Calculated properties

ordered Rb0.5Li0.5Br [Immm], at 1.5 GPa by r²SCAN => static dielectric constant 5.7
Mg3ZnS4 [P-43m] by r2SCAN+D3(BJ)-ATM => static dielectric constant 6.7
K2PbSnAs2 [P3m1] by GGA-PBEsol (remark: doubtful) => static dielectric constant 14.7
ZnScGaSe2STe [P1] by GGA-PBEsol => static dielectric constant 11.4
SiGeN2O [P1] by GGA-PBEsol => static dielectric constant 7.5
BaPtSeO6 [P312] by r²SCAN => static dielectric constant 10.0
KRbH2F4 [I422], at 4 GPa by GGA-PBEsol => static dielectric constant 5.2
YAlCO [R-3m] by r²SCAN => static dielectric constant 20.5
MgZnSSe [P-4m2], +2% biaxial strain in the (001) plane by r²SCAN => static dielectric constant 8.0
BaTa2O6 [P-31m] by GGA-PBEsol => static dielectric constant 16.4; vs experiment: BaTa2O6 (phase not stated): static permittivity 22 (film, sputtered)
ordered KCl0.5Br0.5 [P4/mmm] by GGA-PBEsol => static dielectric constant 5.7
MgCd2SeTe2 [Imm2] by r²SCAN => static dielectric constant 9.3
Sr2RuH6 [Fm-3m], (001)-plane biaxial strain: +1% by r²SCAN => static dielectric constant 10.1
HgSc2SeTe3 [P1] by r²SCAN => static dielectric constant 14.2
Mg4SnSiO8 [F-43m] by GGA-PBEsol => static dielectric constant 9.5
Ba2O8IBr3 [C2] by r²SCAN => static dielectric constant 6.4
LaYTa2O8 [P2], +1.2% biaxial strain in the (001) plane by r²SCAN => static dielectric constant 19.1
BiSb3O8 [C2], +2% biaxial strain in the (001) plane by GGA-PBEsol => static dielectric constant 23.8
CaMg5P4 [P-3m1] by GGA-PBEsol => static dielectric constant 17.8
Zn2Sc3InO8 [R-3m], on the lattice of Zn2Al3InO8 by r²SCAN => static dielectric constant 10.9
Mg5AsP7 [Cm] by GGA-PBEsol (remark: doubtful) => static dielectric constant 23.5
Na2CaGeCl6 [R3], at 2 GPa by r²SCAN => static dielectric constant 11.2
K4Li4Te3Se [Pm] by GGA-PBEsol => static dielectric constant 9.8
Na2HfZr3N6 [Cm] by r²SCAN => static dielectric constant 35.6
Ag3TaTe4 [P-43m] by GGA-PBEsol => static dielectric constant 8.0
CaMg3H4N4 [P2] by AM05 => static dielectric constant 8.7
Ca4Si2SeS7 [Pm] by GGA-PBEsol => static dielectric constant 12.1
caesium borohydride (CsBH4) [F-43m] by r²SCAN => static dielectric constant 4.7
wakefieldite (yttrium orthovanadate) by GGA-PBEsol => static dielectric constant 11.6; vs experiment: static permittivity 11.03 (polycrystal, microwave TE01δ resonator)
Ag2AlBS4 [I-4], +0.75% biaxial strain in the (001) plane by GGA-PBEsol => static dielectric constant 9.2
Li2BeSiTe4 [I-4], at 6 GPa by r2SCAN+D3(BJ)-ATM => static dielectric constant 8.0
SnPt3O8 [C2/m] by GGA-PBEsol (remark: doubtful) => static dielectric constant 15.3